Simulation summary

With GGA-PBEsol, we obtain for ZnAgSb (F-43m, No. 216) a B_0 of 77 GPa.

Calculations on B1 calcium oxide (uniaxial strain ε = +3% along [001]) with GGA-PBEsol (remark: without LO-TO splitting) yield an ω_max(Γ) of 291 cm-1. Experiment gives unstrained CaO (Fm-3m) a highest zone-centre phonon of 311 cm⁻¹.

Calculations on ScGaN2 (R-3m, No. 166) with r2SCAN meta-GGA yield a CBM effective mass of 0.51 mₑ.

Calculations on cubic perovskite cesium calcium fluoride (Pm-3m, No. 221) with GGA-PBE yield a Poisson's ratio (Voigt–Reuss–Hill average) of 0.260, a polycrystalline longitudinal elastic wave velocity v_l of 4.575 km s⁻¹, a v_t (polycrystal) of 2.605 km s⁻¹ and an elastic Debye temperature θ_D of 322.2 K.

With DFT-LDA, we obtain for CsNa3Cl4 (Pm-3m, No. 221) a B_0 of 24 GPa.

Calculations on Ga2AlBN4 (P-42m) with r²SCANh yield a calculated E_g of 4.1 eV.

With PET-OMat-S (machine-learned potential), we obtain for VGeSi (P4/nmm, No. 129) (remark: without LO-TO splitting) an ω_max(Γ) of 345 cm-1.

Calculations on Si2GeSn (P-4m2) (-1.5% biaxial strain in the (001) plane) with r2SCAN meta-GGA yield an E_strained − E_unstrained of 4.772 meV/atom and an avg. in-plane stress (+ = tension) of -2.100 GPa.

Calculations on cubic indium phosphide (F-43m, No. 216) (uniaxial strain ε = +1.2% along [111]) with SevenNet-l3i5+D3(BJ) (machine-learned potential) yield an E_strained − E_unstrained of 1.209 meV/atom and a uniaxial stress (tension positive) of 1.261 GPa.

Calculations on AlB2N3 (I-4m2, No. 119) (ε_biax = +1% in the (100) plane) with GGA-PBEsol yield an atomic volume of 7 Å3/atom.

Calculations on Na2HgO2 (I4/mmm, No. 139) with GGA-PBEsol yield a Hill shear modulus of 23.66 GPa, a Hill-averaged Young's modulus of 60.79 GPa, a C11 of 75.57 GPa, a C12 of 18.77 GPa and a C13 of 23.16 GPa.

With GGA-PBEsol, we obtain for D022 NbAl3 (I4/mmm) (-1% uniaxial strain along [110]) (remark: without LO-TO splitting) an ω_max(Γ) of 376 cm-1.

Calculations on HfRuPtSi2 (I-4m2, No. 119) with revPBE yield a formation energy per atom of -0.7 eV atom⁻¹.

Calculations on C (R-3m) (-3% biaxial strain in the (0001) plane, other dimensions held) with DFT-LDA yield an E_strained − E_unstrained of 67.67 meV/atom and an avg. in-plane stress (+ = tension) of -43.60 GPa.

Calculations on fluorite-type AuGa2 (uniaxial strain ε = +1.5% along [001]) with GGA-PBEsol yield an atomic volume of 19 Å3/atom. Experiment gives unstrained AuGa2 (Fm-3m) a volume of 18.57 Å³/atom (diffraction).

Calculations on Rb2PtGe2 (P-3m1) with GGA-PBEsol (remark: without LO-TO splitting) yield an ω_max(Γ) of 395 cm-1.

Calculations on RuIrAgCu (P3m1, No. 156) with r2SCAN meta-GGA (remark: without LO-TO splitting) yield an ω_max(Γ) of 255 cm-1.

Calculations on VWCN (R3m, No. 160) with r2SCAN meta-GGA yield an in-plane ρλ product of 6.931 10⁻¹⁶ Ω m² and a ρ × λ parallel to the c axis of 30.77 10⁻¹⁶ Ω m².

Calculations on AlB2-type TiB2 (P6/mmm) (-1.5% biaxial strain in the (0001) plane) with WC yield an atomic volume of 8 Å3/atom. In experiments on unstrained TiB2 (P6/mmm), the volume is 8.55 Å³/atom (diffraction).

Calculations on zincblende aluminum phosphide (shear strain of +2.25% between the [001] and [110] directions) with r2SCAN meta-GGA yield an E_strained − E_unstrained of 2.119 meV/atom and a shear stress τ of 1.500 GPa.

Calculations on Al4PAsSb2 (I-42m, No. 121) with DFT-LDA (remark: doubtful: it includes the strain energy of another functional's geometry) yield a formation energy per atom of -0.3 eV atom⁻¹.

With r2SCAN meta-GGA, we obtain for PtHg2 (P4/mmm, No. 123) a density of states N(E) averaged over approximately E_F ± 0.2 eV of 0.294 states/eV per atom and an average Fermi velocity of 10.54 10⁵ m/s.

With GGA-PBEsol, we obtain for rocksalt magnesium selenide (ε = +3% along [110], all other strain components zero) a calculated E_g of 1.5 eV. When unstrained MgSe (zincblende, F-43m) is measured, the band gap is 4.0 eV.

With r2SCAN meta-GGA, we obtain for PtCuAl3 (P3m1, No. 156) a C33 of 317.6 GPa, a C44 of 78.87 GPa, a free-carrier plasma energy averaged over all directions of 5.357 eV, an in-plane Drude plasma frequency of 5.621 eV, an intraband plasma energy for polarisation parallel to the c axis of 4.786 eV and a direction-averaged resistivity scaling figure of merit (ρ_0λ) of 16.83 10⁻¹⁶ Ω m².